{"formula": "Ag3Te2", "sg": "P4mm", "xc": "DFT-r2SCAN", "bulk resistivity at room temperature [uOhm cm]": 40}
{"formula": "YAu2Sn", "sg": "I4/mmm", "xc": "DFT-PBEsol", "bulk resistivity at room temperature [uOhm cm]": 18}
{"formula": "LaYSbTe", "sg": "R3m", "xc": "DFT-PBEsol", "bulk resistivity at room temperature [uOhm cm]": 21}
{"formula": "IrGaAl2", "sg": "Cmcm", "xc": "DFT-PBEsol", "bulk resistivity at room temperature [uOhm cm]": 29}
{"formula": "Sc2HfGa5", "sg": "I4mm", "xc": "DFT-r2SCAN", "bulk resistivity at room temperature [uOhm cm]": 43}
{"formula": "Y3CoAl3Sn2", "sg": "P-62m", "xc": "DFT-PBEsol", "bulk resistivity at room temperature [uOhm cm]": 30}
{"formula": "HfIr5Al4", "sg": "P4/mmm", "xc": "DFT-PBEsol", "bulk resistivity at room temperature [uOhm cm]": 6}
{"formula": "Ti2GeC", "sg": "R-3m", "xc": "DFT-r2SCAN", "bulk resistivity at room temperature [uOhm cm]": 39, "measured": "Ti2GeC (phase not stated): resistivity = 30 μΩ cm (298 K, bulk sample, RRR 3.2)"}
{"formula": "Y4CNO2", "sg": "I4/mmm", "case": "on the lattice of Sc4CNO2", "xc": "DFT-r2SCAN", "bulk resistivity at room temperature [uOhm cm]": 12}
{"formula": "tantalum hemicarbide (Ta2C)", "sg": "P-31m", "xc": "DFT-PBEsol", "bulk resistivity at room temperature [uOhm cm]": 29, "measured": "Ta2C (hexagonal): resistivity = 80 μΩ cm"}
{"formula": "WRuNi2", "sg": "P4/mmm", "xc": "DFT-r2SCAN", "bulk resistivity at room temperature [uOhm cm]": 20}
{"formula": "YTi2N3", "sg": "P-3m1", "xc": "DFT-PBEsol", "bulk resistivity at room temperature [uOhm cm]": 24}
{"formula": "WMo", "sg": "P21/m", "xc": "DFT-PBEsol", "bulk resistivity at room temperature [uOhm cm]": 5}
{"formula": "TaAg2", "sg": "Cmcm", "xc": "DFT-r2SCAN", "bulk resistivity at room temperature [uOhm cm]": 38}
{"formula": "Nb4WCN4", "sg": "P-6m2", "xc": "DFT-PBEsol", "bulk resistivity at room temperature [uOhm cm]": 31}
{"formula": "Nb4C3N", "sg": "Cmmm", "xc": "DFT-PBEsol", "bulk resistivity at room temperature [uOhm cm]": 25}
{"formula": "SrZn2GaGe", "sg": "I4mm", "xc": "DFT-PBEsol", "bulk resistivity at room temperature [uOhm cm]": 17}
{"formula": "W2IrPt", "sg": "Cmmm", "xc": "DFT-PBEsol", "bulk resistivity at room temperature [uOhm cm]": 14}
{"formula": "Nb3Mo2", "sg": "I4/mmm", "xc": "DFT-PBEsol", "bulk resistivity at room temperature [uOhm cm]": 6}
{"formula": "L12 Pd3Cu", "xc": "DFT-PBEsol", "bulk resistivity at room temperature [uOhm cm]": 5}
{"formula": "tungsten phosphide (WP)", "sg": "P63/mmc", "case": "initial structure: NiAs type", "xc": "DFT-PBEsol", "bulk resistivity at room temperature [uOhm cm]": 17, "measured": "WP (orthorhombic MnP-type (B31), Pnma): resistivity = 40 μΩ cm (single crystal, 295 K, four-probe resistivity)"}
{"formula": "Nb2WVC4", "sg": "Cm", "xc": "DFT-r2SCAN", "bulk resistivity at room temperature [uOhm cm]": 97}
{"formula": "CaCdYZn", "sg": "P4mm", "xc": "DFT-r2SCAN", "bulk resistivity at room temperature [uOhm cm]": 28}
{"formula": "C15 ZrCo2", "case": "under uniaxial strain of -1.6% in the [001] direction", "xc": "DFT-PBEsol", "bulk resistivity at room temperature [uOhm cm]": 42}
{"formula": "Sc2TiRu3Si3", "sg": "Amm2", "xc": "DFT-r2SCAN", "bulk resistivity at room temperature [uOhm cm]": 77}
{"formula": "NbTiSi2", "sg": "Amm2", "xc": "DFT-PBEsol", "bulk resistivity at room temperature [uOhm cm]": 25}
{"formula": "ScTiRh", "sg": "P-62m", "xc": "DFT-PBEsol", "remark": "doubtful", "bulk resistivity at room temperature [uOhm cm]": 148}
{"formula": "9R copper", "xc": "DFT-r2SCAN", "bulk resistivity at room temperature [uOhm cm]": 2, "measured": "Cu (fcc, Fm-3m): resistivity = 1.7 μΩ cm (298 K)"}
{"formula": "MgTaRh2", "sg": "I4/mmm", "xc": "DFT-PBEsol", "bulk resistivity at room temperature [uOhm cm]": 18}
{"formula": "AgCuAl6", "sg": "P4/mmm", "xc": "DFT-r2SCAN", "bulk resistivity at room temperature [uOhm cm]": 6}
{"formula": "LaTi2Ge4", "sg": "I4/mmm", "xc": "DFT-r2SCAN", "bulk resistivity at room temperature [uOhm cm]": 57}
{"formula": "TaPd6Zn", "sg": "P4/mmm", "xc": "DFT-r2SCAN", "bulk resistivity at room temperature [uOhm cm]": 16}